Simulation summary

A two-dimensional (2D) nanosheet of ordered GaTe0.5Se0.5 [P63mc] (1-layer slab) was studied in revTPSS (remark: doubtful), where its electron affinity (EA) equals 3.71 eV.
The (100) surface of MgSiO3 [C2/m] (12.6 Å film) was studied in PBE, where its electron affinity (EA) equals 3.20 eV.
Within PBE, the neutral Hf(Zr) defect in a sheet of HfZrSnSe6 (36-atom simulation cell) is found to have an electron affinity (EA) of 5.65 eV.
Within PBE0@PBE, the (110) surface of AlN [F-43m] (7.8 Å film) is found to have an electron affinity (EA) of 2.55 eV. Experiment gives AlN (phase not stated) an electron affinity of 1.9 eV (clean surface, approximate).
Within PBE, the (11-20) surface of wurtzite ZnSe [P63mc] (6.1 Å film) is found to have an electron affinity (EA) of 3.69 eV. Measurements on ZnSe (F-43m) find an electron affinity of 4.09 eV (approximate value).
A two-dimensional (2D) nanosheet of ordered Sn0.5Ge0.5Se0.5Te0.5 [Pmc21] (layer count 3) was studied in LDA (remark: doubtful), where its electron affinity (EA) equals 3.88 eV.
Within PBE, the (10-10) surface of wurtzite cadmium telluride [P63mc] (7.9 Å slab) is found to have an electron affinity (EA) of 3.75 eV. In experiments on CdTe (F-43m), the electron affinity is 4.28 eV.
A two-dimensional (2D) nanosheet of TlGaSSe was studied in r2SCAN+rVV10 (remark: doubtful), where its electron affinity (EA) equals 4.75 eV.